Calculated properties

Compound, Symmetry, System, Theory, Remark, Result, expt.
NaCl-type rubidium iodide, -, -, r2SCAN0, -, ΔHf -1.79 eV atom⁻¹, "formation enthalpy = -334 kJ/mol (cubic, 298 K)"
silver molybdate (Ag2MoO4), Fd-3m, -, "PET-OMAD, harmonic, on a structure that the potential relaxed and DFT didn't", without LO-TO splitting, highest-frequency Γ mode without LO–TO splitting 834 cm⁻¹, "highest zone-centre phonon = 872 cm⁻¹ (powder, 295 K, micro-Raman)"
beta-yttrium fluoride, -, -, DFT-HSE06, -, theoretical VBM–CBM gap 10.08 eV, -
KCN, Pmmn, -, RPBE, -, bulk modulus K 12 GPa, "KCN (NaCl type, Fm-3m): bulk modulus = 14.3 GPa"
lawrencite (ferrous chloride), R-3m, -, B3LYP, -, magnetization M 1.33 Bohr magnetons per atom, "saturation moment per atom = 1.467 μB (single crystal, in a saturating field, 4.2 K, saturation magnetisation above the metamagnetic transition)"
erbium disilicide (ErSi2), P6/mmm, -, optB88-vdW, -, ΔHf -0.43 eV atom⁻¹, -
copper(I) azide (CuN3), I41/a, structure from r2SCAN relaxation, an optimally tuned hybrid with spin-orbit coupling, -, theoretical VBM–CBM gap 2.96 eV, band gap = 4.17 eV
K2AgVS4 (potassium silver vanadium sulfide), Fddd, structure from r2SCAN with the rVV10 vdW correction, evGW0, -, theoretical VBM–CBM gap 3.13 eV, -
Cs2SO4, Pnma, -, DFT (LDA), the highest of several in any direction, LO(Γ) frequency 1154 cm⁻¹, -
Cs2CuCl4, Pnma, -, PBE+D3, in its own antiferromagnetic order, magnetization M 0.00 Bohr magnetons per atom, "Cs2CuCl4 (tetragonal layered, I4/mmm): saturation moment per atom = 0.1557 μB (in the basal plane, 2 K, SQUID magnetization)"
pyrite-type osmium ditelluride, -, -, HSE06+D3, -, cell volume per atom 21.0 A^3/atom, volume = 21.81 Å³/atom (diffraction)
antifluorite magnesium germanide, Fm-3m, -, r2SCAN+D3, -, ΔHf -0.36 eV atom⁻¹, "formation enthalpy = -115 kJ/mol (CaF2 type (C1), 298 K)"
Ba3NiSb2O9, P63mc, -, r2SCAN+U, -, cell volume per atom 13.9 A^3/atom, volume = 14.15 Å³/atom (diffraction)
uranium nitride (UN), Fm-3m, -, DFT-HSE06, -, ΔHf -1.67 eV atom⁻¹, formation enthalpy = -69.5 kcal/mol (298 K)
Ba2EuSbO6, Fm-3m, -, HSEsol, -, ΔHf -2.66 eV atom⁻¹, -
CaFeSi2O6, C2/c, -, DFT (LDA), in its own antiferromagnetic order, magnetization M 0.00 Bohr magnetons per atom, -